Calculated properties

HSE06@PBE run on ordered GaP₀.₂As₀.₈ (100) surface [Imm2], t_film = 7.9 Å finished: calculated smallest direct gap = 1.702 eV; vs expt.: bulk GaP0.2As0.8 (alloy, F-43m): band gap = 1.65 eV (300 K, direct, electroreflectance)
LDA run on TlCuBiCl₆ (100) surface [C2], t_film = 13.8 Å finished: calculated smallest direct gap = 0.206 eV
HSE06 run on SiGe [Pnnm] finished: calculated smallest direct gap = 1.287 eV
rVV10 run on 1T-palladium diselenide, two-dimensional crystal, 1 monolayer finished: calculated smallest direct gap = 0.948 eV
HSE06 run on Na₃Ba₃AsSb₂ (101̄0) surface [P6̄2m], t_film = 14.4 Å finished: calculated smallest direct gap = 1.006 eV
LDA run on BaPdS₂ (110) surface [Cmcm], t_film = 11.3 Å finished: calculated smallest direct gap = 0.568 eV
HSE06 run on Te [P212121], (010) surface, 8.5 Å film finished: calculated smallest direct gap = 0.988 eV; vs expt.: bulk Te (P3221): band gap = 0.33 eV
r2SCAN+rVV10 run on ScBiSb₂Se₆ [Cm] finished: calculated smallest direct gap = 1.059 eV